Calculated properties

Ga3SiCN3 (space group Pm, No. 6), neutral silicon self-interstitial, 32-atom cell by PBEsol (remark: doubtful) -> calculated width of the largest electronic gap close to E_F 0.998 eV
Lu2Si2O7 (lutetium disilicate) (space group P4_12_12, No. 92), neutral oxygen vacancy (site 2 of 4), 44-atom cell by HSE06 -> calculated width of the largest electronic gap close to E_F 4.048 eV, calculated E_gap (HOMO-LUMO) 4.048 eV [experiment: undoped Lu2Si2O7 (C2/m): optical gap 7.15 eV (10 K, exciton peak in synchrotron VUV luminescence excitation)]
MgZn5S2Se4 (space group Cm) by rev-vdW-DF2 -> calculated width of the largest electronic gap close to E_F 1.476 eV, calculated E_gap (HOMO-LUMO) 1.476 eV
α-PbO2-type calcium dichloride, bismuth dopant on a calcium site, 1 in 8 by PBEsol -> calculated width of the largest electronic gap close to E_F 2.897 eV, calculated E_gap (HOMO-LUMO) 0.579 eV [experiment: undoped CaCl2 (Pnnm): band gap 10.5 eV (single crystal, XPS and quantum yield)]